Simulation summary

SCAN run on Ag9InSn2 [P2] finished: average volume per atom = 18.5 Å3/atom
r2SCAN run on ScBiAl2O6 [P-3m1] finished: formation energy per atom = -2.83 eV/atom
PET-OMat-S (machine-learned potential) run on Ti2TaWAl8 [Imm2] finished: bulk elastic modulus = 122 GPa
PET-MAD-S 1.6 (machine-learned potential) run on TiTaSi4 [F222] finished: average volume per atom = 14.1 Å3/atom
PET-OMAD-S (machine-learned potential) run on wurtzite InAs [P63mc] (remark: without LO-TO splitting) finished: highest Γ-point phonon frequency = 210 cm^-1; vs expt.: InAs (P63mc): highest zone-centre phonon 217.2 cm⁻¹ (nanostructure, 78 K, Raman scattering)
optB88-vdW run on AlN [P-6m2] (remark: without LO-TO splitting) finished: highest Γ-point phonon frequency = 850 cm^-1; vs expt.: AlN (F-43m): highest zone-centre phonon 646 cm⁻¹ (film, infrared spectroscopic ellipsometry)
PBEsol run on Mg3ZnO4 [Pm-3m] (remark: doubtful) finished: orientationally averaged effective hole mass (harmonic average) = 0.721 mₑ
r2SCAN+D3(BJ)-ATM run on SnGeSi2O8 [Pm], +1.5% isotropic strain within the (001) plane finished: electron effective mass m* = 0.34 mₑ
LDA run on Pb2ZrTiO6 [I4/m], +3% isotropic strain within the (001) plane finished: orientationally averaged effective hole mass (harmonic average) = 0.582 mₑ, E_strained − E_unstrained = 20.57 meV atom⁻¹, average of the two in-plane principal stresses (tension taken as positive) = 8.669 GPa
HSE06@PBE run on Cd2HgS3 [Imm2], -1.5% isotropic strain within the (001) plane finished: calculated minimum direct band gap = 1.433 eV
r2SCAN run on chalcopyrite CuGaSe2, +0.8% isotropic strain within the (001) plane finished: calculated minimum direct band gap = 0.485 eV; vs expt.: unstrained CuGaSe2 (chalcopyrite, I-42d): band gap 1.67 eV
LDA run on GaAlO3 [R3c], -1% isotropic strain within the (0001) plane finished: average volume per atom = 8.8 Å3/atom
MACE-MPA-0 (machine-learned potential) run on Al2InGaS6 [P-6m2] finished: average volume per atom = 21.0 Å3/atom
PBEsol run on L10 NiFe, -2% isotropic strain within the (001) plane (remark: without LO-TO splitting) finished: highest Γ-point phonon frequency = 302 cm^-1
MACE-MPA-0 (machine-learned potential) run on Al2InGaSe6 [R3] finished: elastic constant C44 = 16.55 GPa, Poisson's ratio from the Hill-averaged bulk and shear moduli = 0.346, longitudinal wave velocity of the polycrystalline aggregate = 4.184 km/s, S-wave velocity of the polycrystalline material = 2.030 km/s, θD from the mean sound velocity = 240.7 K
r2SCAN run on FeI2, 2D sheet finished: electron work function = 5.09 eV